- La2Ni3IrGe4 (space group P-4m2): DFT-r2SCAN cell volume per atom 17.4 Å3/atom
- Sc4Ag3Ga (space group P4/mmm, No. 123): DFT-r2SCAN cell volume per atom 19.6 Å3/atom
- NiPdSn (space group P2_1/m, No. 11): DFT-r2SCAN cell volume per atom 15.6 Å3/atom
- CsKSiTeSe2 (space group P-1, No. 2): r2SCAN+rVV10 cell volume per atom 35.6 Å3/atom
- Y4Fe3Ga16 (space group P4/mmm): DFT-r2SCAN cell volume per atom 17.6 Å3/atom
- BaTm2NiO5 (space group Immm): r2SCAN+U cell volume per atom 13.2 Å3/atom [expt.: volume 13.41 Å³/atom (diffraction)]
- C6H3ClN2O4 (space group P2_1/c, No. 14): r2SCAN+rVV10 cell volume per atom 11.8 Å3/atom [expt.: volume 12.34 Å³/atom (150 K, diffraction)]
- NiIr2Zn8 (space group Immm): DFT-r2SCAN cell volume per atom 13.8 Å3/atom
- Gd2W2O9 (space group Pbcn): DFT-r2SCAN cell volume per atom 13.3 Å3/atom
- C10H9N3O4 (space group P-1, No. 2): r2SCAN+rVV10 cell volume per atom 9.0 Å3/atom
- α-Na3UO4: r2SCAN+U cell volume per atom 13.6 Å3/atom
- BiMnCrO6 (space group P42nm): r2SCAN+U cell volume per atom 10.9 Å3/atom
- Li3Pu3VS8 (space group R-3m): DFT-r2SCAN cell volume per atom 21.4 Å3/atom
- Na2BiInCl6 (space group R3): r2SCAN+rVV10 cell volume per atom 28.1 Å3/atom
- Sc3Pd12Bi (space group P4/mmm): DFT-r2SCAN cell volume per atom 16.1 Å3/atom
- V4InSnC2 (space group P-6m2, No. 187): DFT-r2SCAN cell volume per atom 13.3 Å3/atom